Simulation summary

When Ca1 Cd2 Cl8 Mg1 in P2/m (+3.38% [010]/[100] shear strain) is calculated with HSE06@PBE, the computed lowest direct band-gap energy E_dir is 5.122 eV.
When Be2 Mg1 P2 in P-3m1 (-1.6% [11-20] uniaxial strain) is calculated with GGA-PBEsol, the computed lowest direct band-gap energy E_dir is 2.537 eV.
We ran HSE06@PBE on Al1 Ga1 O3 in R-3 ((0001) in-plane biaxial strain of -1.5%) and found that its computed lowest direct band-gap energy E_dir is 6.247 eV. Experimentally, Al1 Ga1 O3 (alloy, R-3c) has a band gap of 6.45 eV (film, XPS energy-loss onset).
We ran GGA-PBE on Cd1 S1 in P6_3/mmc and found that its computed lowest direct band-gap energy E_dir is 0.519 eV. As measured, Cd1 S1 (wurtzite, P63mc) has a band gap of 2.45 eV.
We ran GLLB-SC on a 2D form of Ga1 S1 and found that its computed lowest direct band-gap energy E_dir is 4.044 eV.
When Ge3 Si5 in Amm2 (-1.6% [010] uniaxial strain) is calculated with HSE06@PBE, the computed lowest direct band-gap energy E_dir is 1.020 eV.
We ran PBE0 on Al1 In1 N3 Sc1 in P3m1 (in the ScGaAlN3 lattice) and found that its computed lowest direct band-gap energy E_dir is 4.349 eV.
When γ-GaSe in R3m (+1.2% biaxial strain in the (0001) plane) is calculated with LDA, the computed lowest direct band-gap energy E_dir is 0.437 eV. Experimentally, unstrained GaSe (R3m) has a band gap of 2.0 eV.
When Nb1 O5 Ta1 in Pm (+1% [001] uniaxial strain) is calculated with GGA-PBE, the computed lowest direct band-gap energy E_dir is 2.785 eV.
We ran revPBE on Hf1 O6 Sr2 Zr1 in P4/mmm and found that its computed lowest direct band-gap energy E_dir is 3.826 eV.
We ran GGA-PBEsol on Al3 In1 N4 in P3m1 (at a pressure of 6 GPa) and found that its computed lowest direct band-gap energy E_dir is 1.462 eV.
We ran GGA-PBEsol on Ge1 O6 Si2 in C222 (at a pressure of 3 GPa) and found that its computed lowest direct band-gap energy E_dir is 4.762 eV.
When Ga2AlPAs2 in Pm (+2% biaxial strain in the (001) plane, other dimensions held) is calculated with HSE06@PBE, the computed lowest direct band-gap energy E_dir is 1.678 eV.
We ran HSE06@PBE on O2 Si1 in C2/c (+3% [001] uniaxial strain) and found that its computed lowest direct band-gap energy E_dir is 7.263 eV. Experimentally, unstrained O2 Si1 (P42/mnm) has an optical gap of 8.75 eV (single crystal, 290 K, optical absorption threshold).
When Bi1 K1 Li6 O6 in R-3m (uniaxial ε_[1-100] = +1.5%, ε⊥ = 0) is calculated with GGA-PBE, the computed lowest direct band-gap energy E_dir is 1.480 eV.
When Cd4Se3Te in Cm is calculated with LDA, the computed lowest direct band-gap energy E_dir is 0.256 eV.
When Bi1 O6 Sr2 Ta1 in Pmm2 is calculated with HSE06@PBE, the computed lowest direct band-gap energy E_dir is 3.335 eV.
When Al1 In1 P2 in P-4m2 (+0.5% [110] uniaxial strain) is calculated with GW (G0W0 from PBE), the computed lowest direct band-gap energy E_dir is 2.270 eV. Experiment gives Al0.5In0.5P (alloy, F-43m) a smallest direct gap of 2.69 eV (film, 5 K).
We ran GGA-PBE on CdZn4S4Se in R3m (+4.5% shear strain between [1-100] and [0001]) and found that its computed lowest direct band-gap energy E_dir is 0.674 eV.
When tetragonal SrHfO3 in I4/mcm is calculated with GGA-PBE, the computed lowest direct band-gap energy E_dir is 4.128 eV. Experiment gives SrHfO3 (Pnma) a band gap of 6.1 eV (film, spectroscopic ellipsometry).
When trirutile-type MgTa2O6 (+1.2% [001] uniaxial strain) is calculated with HSE06@PBE, the computed lowest direct band-gap energy E_dir is 4.818 eV. In the lab, MgTa2O6 (P42/mnm) shows an optical gap of 4.28 eV (at an unstated temperature, from the absorption edge in transmission, on a single crystal).
When Ge3 Hf1 N8 Si1 Sn1 in Pm (uniaxial ε_[100] = +1.5%, ε⊥ = 0) is calculated with PBE0@PBE, the computed lowest direct band-gap energy E_dir is 3.384 eV.
We ran revPBE on Al1 Na1 O2 in R-3m and found that its computed lowest direct band-gap energy E_dir is 1.915 eV.
We ran HSE06@PBE on S4 Sn1 Zr1 in P-3m1 and found that its computed lowest direct band-gap energy E_dir is 2.522 eV.
We ran GW (G0W0 from PBE) on Ga1 In1 N2 in P3m1 and found that its computed lowest direct band-gap energy E_dir is 0.745 eV. In experiments on In0.5Ga0.5N (alloy, wurtzite, P63mc), the band gap is 1.75 eV (film, 295 K, optical absorption).
We ran WC on C1 Sn1 in P6_3mc and found that its computed lowest direct band-gap energy E_dir is 0.853 eV.
When Al2 Cd1 O6 Zn2 in R3m is calculated with GGA-PBEsol, the computed lowest direct band-gap energy E_dir is 0.641 eV.
When Al1 Ga1 In2 O6 in Cm is calculated with HSE06@PBE, the computed lowest direct band-gap energy E_dir is 3.381 eV.
When hexagonal LiO in P63/mmc (+1.5% biaxial strain in the (0001) plane) is calculated with PBE0@PBE, the computed lowest direct band-gap energy E_dir is 5.266 eV. Experimentally, unstrained LiO (P63/mmc) has an optical gap of 3.0 eV (powder, 295 K, UV/Vis diffuse reflectance).
We ran HSE06@PBE on Te2 W1 in R3m and found that its computed lowest direct band-gap energy E_dir is 1.536 eV.
We ran HSE06@PBE on Li2 Nb1 O6 Sb1 in R-3 (+0.75% [0001] uniaxial strain) and found that its computed lowest direct band-gap energy E_dir is 5.213 eV.
When rocksalt MgO is calculated with PBE0@PBE, the computed lowest direct band-gap energy E_dir is 7.315 eV. Measurements on it find a band gap of 7.6 eV.